First-principles data

Crystal  Symmetry  Case  Theory  Remark  Result  experimental value
wurtzite MgTe  P6$_3$mc, No. 186  (10$\bar{1}$0) face, 16.0 Å slab  PBE+D3(BJ)  doubtful: it includes the strain energy of another functional's geometry  surface formation energy 0.43 J/m^2  -
W2SSe3  P-3m1  P substituting for S, 25% P  optB88-vdW  -  calculated E$_{gap}$ (HOMO-LUMO) 0.000 eV  -
tetragonal HfO$_2$  -  (100) face, 10.8 Å slab  HSE06@PBE  -  CBM depth below vacuum 1.50 eV  HfO2 (phase not stated): electron affinity = 2.5 eV
Ti$_3$CN$_2$  P$\bar{3}$m1, No. 164  -  PET-MAD-S 1.6 (machine-learned potential)  -  V/N 9.8 Å3/atom  -
strontiofluorite (SrF$_2$)  -  -  WC  -  V/N 16.0 Å3/atom  volume = 16.26 Å³/atom (diffraction)
Ni$_9$PtFe$_2$  P4/mmm, No. 123  copper at the nickel position (CuNi) (site 1 of 4), 11.1% Cu doping  TPSS  -  DOS within ~0.4 eV of E$_F$ 0.994 states/eV per atom; spin polarisation near the Fermi level -51.15 %; total spin moment per cell 10.32 μB; highest spin moment of any atom 2.848 μB  -
ordered Sc$_{0.5}$Ga$_{0.25}$Al$_{0.25}$N  I$\bar{4}$, No. 82  neutral vacancy on the scandium sublattice (VSc) (site 2 of 2), 32-atom host supercell  r2SCAN  doubtful  total spin moment per cell 1 μB  -
SnGeSiN$_4$  P2$_1$/m, No. 11  (010) face, 6.2 Å slab  HSE06@PBE  -  calculated band gap 1.81 eV  -
MnPTe$_3$  -  silicon at the phosphorus position (SiP) in a sheet, 1 out of 6  PBE  -  substitutional energy -0.84 eV  -
cubic TiSrO$_3$  -  lanthanum at the strontium position (LaSr), 25% La doping  r2SCAN  doubtful: the moment doesn't fit the electron count, so bands are partly filled on this k-mesh  total spin moment per cell 0.604 μB; highest spin moment of any atom 0.141 μB  -
W$_2$GaCuO$_8$  P2, No. 3  neutral oxygen interstitial ($\mathrm{O_{i}}$), 24-atom host supercell  PBE  -  greatest distance moved by any host atom 0.693 Å  -
tetragonal PbO  -  two-dimensional structure, 4-layer slab  revPBE  -  calculated minimum vertical band gap 2.129 eV  bulk PbO (P4/nmm): smallest direct gap = 2.84 eV (300 K, optical absorption)
TlGa3Al4  R-3m  -  MACE-MPA-0 (machine-learned potential)  -  G$_{Hill}$ 9.23 GPa; VRH Young's modulus 26.02 GPa; elastic stiffness c11 61.29 GPa; elastic stiffness c12 39.98 GPa; elastic stiffness c13 41.73 GPa; elastic stiffness c33 59.35 GPa  -
Heusler MnNi2Ge  Fm-3m  (110) surface, 8.1 Å film  PBEsol  -  surface formation energy 1.60 J/m^2  -
ordered PbTe$_{0.25}$Se$_{0.75}$  R3m, No. 160  -  r2SCAN  -  G$_{Hill}$ 16.06 GPa; VRH Young's modulus 41.61 GPa; elastic stiffness c11 68.22 GPa; elastic stiffness c12 23.57 GPa; elastic stiffness c13 23.67 GPa; elastic stiffness c33 38.57 GPa  -
WSeTe  Pm  sheet, 2 layers  r2SCAN+D3(BJ)  -  CBM depth below vacuum 3.70 eV  -
CaGe$_2$  P$\bar{3}$m1, No. 164  -  PET-OMAD-S (machine-learned potential)  -  V/N 22.5 Å3/atom  -
Au$_2$La  P6/mmm, No. 191  -  PBEsol+D3  -  DOS within ~0.2 eV of E$_F$ 0.787 states/eV per atom; mean Fermi speed 4.665 10⁵ m/s  -
HfSSe  P2$_1$/m, No. 11  tellurium at the sulfur position (TeS), 1 out of 8  PET-MAD-S 1.6+D3(BJ) (machine-learned potential)  -  substitutional energy 1.37 eV  -
In$_3$P$_2$As  I$\bar{4}$m2, No. 119  -  PET-OMAD-S (machine-learned potential)  -  lowest zone-center optical phonon frequency (negative if imaginary) 55.35 cm-1  -
IrSbTe  Pca2$_1$, No. 29  -  HSE06@PBE  -  calculated band gap 1.10 eV  -
Sn$_2$ZrSe$_3$S$_3$  -  two-dimensional structure  MACE-MPA-0+D3(BJ) (machine-learned potential)  -  enthalpy of formation -0.69 eV per atom  -
AlGa$_3$In$_2$N$_6$  P3m1, No. 156  neutral aluminum-on-indium antisite (AlIn) (site 2 of 2), 36-atom simulation cell, with respect to the elemental phases  PBE  -  energy of formation -3.43 eV  -
NbTiO$_4$  I$\bar{4}$m2, No. 119  (100) face, 3.9 Å slab  PBEsol  -  DOS within ~0.2 eV of E$_F$ 0.389 states/eV per atom  -